Computed values

1. Mo2S3Se in P3m1, -2% uniaxial strain along [0001]: PBE+D3(BJ) lattice constant a 3.182 Å, lattice constant c 11.99 Å, density 5.797 g/cm³, mean distance to the nearest neighbour 2.419 Å, shortest distance from Mo to its first shell of neighbours 2.395 Å, longest distance from Mo to its first shell of neighbours 2.516 Å
2. cubic CsGeCl3: LDA energy of formation -1.56 eV/atom
3. In6Sb5Bi in P-4m2: PBE (remark: without LO-TO splitting) top optical phonon 170 cm-1
4. stishovite (SiO2) in P42/mnm: AM05 mean electron mass 0.47 m_e; vs experiment: SiO2 (amorphous): electron mass 0.5 m_e (film, tunnelling effective mass, thermally grown thin oxide, Fowler-Nordheim tunnelling)
5. SiGe in Pmma, +3% biaxial strain parallel to (010): PBEsol lowest optical phonon at the zone centre (negative if imaginary) 100.8 cm⁻¹
6. Cu2NiTe3 in P-6m2: PBEsol net moment 0.00 μB/atom
7. AgLiCl2 in R-3m, -1% uniaxial strain along [0001]: PBEsol lattice constant a 3.741 Å, lattice constant c 18.29 Å, density 4.173 g/cm³, mean distance to the nearest neighbour 2.610 Å, shortest distance from Ag to its first shell of neighbours 2.716 Å, longest distance from Ag to its first shell of neighbours 2.716 Å
8. ThAu2Al2 in P4/nmm, -1.5% biaxial strain in the (110) plane: r2SCAN lowest optical phonon at the zone centre (negative if imaginary) 52.52 cm⁻¹
9. BiVTe3, sheet, on the lattice of BiSbTe3: PBE mean distance to the nearest neighbour 2.915 Å, height between the outermost atoms 6.569 Å, mean distance from the V site to its 6 nearest neighbours 2.865 Å
10. RuCoSi4 in R-3m: PBE density of states within about 0.2 eV of the Fermi level 0.358 states/eV per atom
11. tetragonal ZrO2: PBEsol (remark: doubtful) hole mass (harmonic mean over directions) 1.513 m_e
12. Sc2InN3 in C2/m, +1.6% biaxial strain in the (001) plane: LDA volume 11.5 Å³/atom
13. SnSiO4 in Cmmm, -1.5% biaxial strain parallel to (100): MACE-MPA-0 (machine-learned potential) lowest optical phonon at the zone centre (negative if imaginary) 138.9 cm⁻¹
14. HgZn2S3 in P3m1, +1% biaxial strain parallel to (0001): SCAN hole mass (harmonic mean over directions) 0.405 m_e
15. W3MoSe6Te2 in P3m1, (0001) biaxial strain, ε_∥ = +1.5%, ε_⊥ = 0: GLLB-SC mean electron mass 0.67 m_e
16. In2GaAl3N6 in P3m1: PBEsol+D3(BJ) mean electron mass 0.17 m_e
17. SnSi4C3Ge2 in P3m1, at 5 GPa: PBEsol theoretical band gap 0.00 eV
18. MnFeCoNi5 in Pmm2: PBEsol longest distance from Mn to its first shell of neighbours 2.500 Å
19. HfSn3S7Se in Pm: optB88-vdW bulk modulus 34 GPa
20. Al2NP in R3m, +1.6% [1-100] uniaxial strain, lateral dimensions fixed: PBEsol energy relative to the unstrained cell 1.751 meV/atom, uniaxial stress, positive in tension 2.631 GPa
21. MoP in P-6m2, -1% biaxial strain parallel to (0001): SevenNet-0 (machine-learned potential) volume 14.5 Å³/atom; vs experiment: unstrained MoP (P-6m2): volume 14.35 Å³/atom (diffraction)
22. luzonite Ga3AlAs4 in P-43m, at 4 GPa: HSE06 theoretical band gap 2.00 eV; vs experiment: Ga0.75Al0.25As (alloy, F-43m): band gap 1.81 eV (film, 300 K, direct, reflectivity)
23. Ni4SiGe3 in Pmn21: SCAN (remark: doubtful: it includes the strain energy of another functional's geometry) energy of formation -0.39 eV/atom
24. EuRh6GeSi3 in P-6m2: PBE+U energy of formation -0.79 eV/atom